{"compound": "TiSiC2", "space_group": "P3m1", "system": "(11-20) face, thickness t = 9.7 Å", "method": "HSE06", "theoretical direct gap E_g,dir [eV]": 1.752}
{"compound": "KNaTe (potassium sodium telluride)", "space_group": "Pnma", "system": "(001) face, thickness t = 18.7 Å", "method": "HSE06@PBE", "theoretical direct gap E_g,dir [eV]": 2.514}
{"compound": "PtSnS2Se2", "space_group": "Pm", "system": "2D sheet, 1 layer thick", "method": "PBE", "theoretical direct gap E_g,dir [eV]": 1.491}
{"compound": "MgZn2S3 (magnesium zinc sulfide)", "space_group": "P3m1", "system": "(11-20) face, thickness t = 3.9 Å", "method": "LDA", "theoretical direct gap E_g,dir [eV]": 3.244}
{"compound": "CdZnTe2 (cadmium zinc telluride)", "space_group": "P3m1", "system": "(11-20) face, thickness t = 4.5 Å", "method": "GLLB-SC", "theoretical direct gap E_g,dir [eV]": 3.993}
{"compound": "AgInTe2", "space_group": "I-42d", "system": "(110) surface, 4.5 Å film", "method": "PBEsol", "theoretical direct gap E_g,dir [eV]": 1.575, "measured": "bulk AgInTe2 (I-42d): smallest direct gap 1.12 eV (300 K, absorption)"}
{"compound": "zinc-blende cadmium(II) telluride", "space_group": "F-43m", "system": "(110) face, thickness t = 11.7 Å", "method": "r2SCAN", "theoretical direct gap E_g,dir [eV]": 1.667, "measured": "bulk CdTe (F-43m): band gap 1.5 eV (bulk)"}
{"compound": "InGaAlAs3 (indium gallium aluminum arsenide)", "space_group": "Cm", "method": "revPBE", "theoretical direct gap E_g,dir [eV]": 0.807}
{"compound": "rock-salt AgCl", "space_group": "Fm-3m", "system": "(001) surface, 5.4 Å film", "method": "LDA", "theoretical direct gap E_g,dir [eV]": 2.037, "measured": "bulk AgCl (Fm-3m): smallest direct gap 5.1 eV (roughly, at an unstated temperature, from the absorption edge)"}
{"compound": "AlInPSb", "space_group": "R3m", "system": "(11-20) face, thickness t = 10.7 Å", "method": "HSE06@PBE", "theoretical direct gap E_g,dir [eV]": 1.417}
{"compound": "PbWS4", "space_group": "I41/a", "system": "(001) surface, 11.6 Å film", "method": "PBEsol", "theoretical direct gap E_g,dir [eV]": 0.920}
{"compound": "LiAlH4 (lithium alanate)", "space_group": "P-43m", "system": "(110) face, thickness t = 8.5 Å", "method": "PBEsol", "theoretical direct gap E_g,dir [eV]": 3.949}